Computed values

When Al2CuAgO4 [P-6m2, hexagonal] is calculated with LDA, the average electron effective mass is 0.71 m0.

We ran PET-MAD-S 1.6 (machine-learned potential) on In2Ga2N3As [Pm, monoclinic] and found that its bulk modulus is 85 GPa.

Measurements on C7H6Cl4N2O2 (Cc) find a volume of 13.28 Å³/atom (295 K, diffraction). When C7H6Cl4N2O2 [Cc, monoclinic] is calculated with PET-OMat-S+D3(BJ) (machine-learned potential), the V/N is 13.2 A^3/atom.

We ran r²SCAN on TaTiSi3C5 [Cm] (-1% uniaxial strain along [001]) and found that its V/N is 11.6 A^3/atom.

We ran r²SCAN on W3MoCu2Co10 [P4/mmm, tetragonal] and found that its V/N is 11.6 A^3/atom.

When Fe7Pb7F34 [C2/m] is calculated with LDA+U (remark: not the ground state), the maximum atom-resolved spin moment is 4.256 Bohr magnetons.

When Ag6BiSbO8 [R3] (on the lattice of Ag6BiAsO8) is calculated with TM, the electronic DOS in a window of about ±0.4 eV centered on the Fermi energy is 0.293 states/eV per atom.

We ran PET-OMat-S (machine-learned potential) on WTiCo8Al2 [P3m1] and found that its wavenumber of the lowest-lying optical phonon at the Brillouin zone centre (negative if imaginary) is 68.44 1/cm.

When AuCuF6 [R-3] is calculated with SevenNet-l3i5 (machine-learned potential), the V/N is 13.8 A^3/atom.

When LaFe2Ge [P6_3/mmc, hexagonal] is calculated with LAK, the calculated bandgap is 0.00 eV.

When Cd7Se3Te4 [R3m, rhombohedral] is calculated with r²SCAN, the formation enthalpy is -0.63 eV per atom.

We ran evGW0@PBEsol on Zn2HfSe4 [I-42m] and found that its calculated bandgap is 2.64 eV.